Computed values

| formula | space group | system | theory | remark | volume per atom [Å^3/atom] | experiment |
|---|---|---|---|---|---|---|
| Rb$_{2}$SCl$_{4}$IBr | No. 107 | - | PBEsol | - | 29.3 | - |
| LaScO$_{3}$ (lanthanum scandate) | No. 187 | - | r²SCAN | - | 18.7 | LaScO3 (Pnma): volume = 13.31 Å³/atom (diffraction) |
| Pd$_{2}$Pt | No. 139 | - | BEEF-vdW | - | 15.8 | - |
| La2AsTe | R-3m | +1% biaxial strain in the (11-20) plane | vdW-DF3-opt1 | - | 31.3 | - |
| MgGeN$_{2}$ (magnesium germanium nitride) | No. 160 | -0.5% uniaxial deformation along [0001] | TPSS | - | 12.0 | - |
| Au$_{2}$Cs$_{3}$Br | No. 71 | - | r²SCAN | - | 48.5 | - |
| TaMoW2 | Fm-3m | - | rSCAN | - | 16.2 | - |
| In$_{7}$As$_{3}$Sb$_{4}$ | No. 160 | - | r²SCAN | - | 32.3 | - |
| RhBaPO$_{6}$ | No. 149 | - | SevenNet-0+D3(BJ) (machine-learned potential) | - | 13.6 | - |
| TiFeIrIn | F-43m | - | r2SCAN+rVV10 | - | 14.6 | - |
| trigonal Se | P3121 | - | LDA | doubtful: it relaxed to a cell whose proportions differ from the given one's by over 8% | 22.8 | volume = 26.10 Å³/atom (diffraction) |
| Pd$_{2}$Co$_{2}$Sr$_{3}$BaN$_{2}$ | No. 69 | +1% (010) biaxial strain | PET-MAD-S 1.6 (machine-learned potential) | - | 21.1 | - |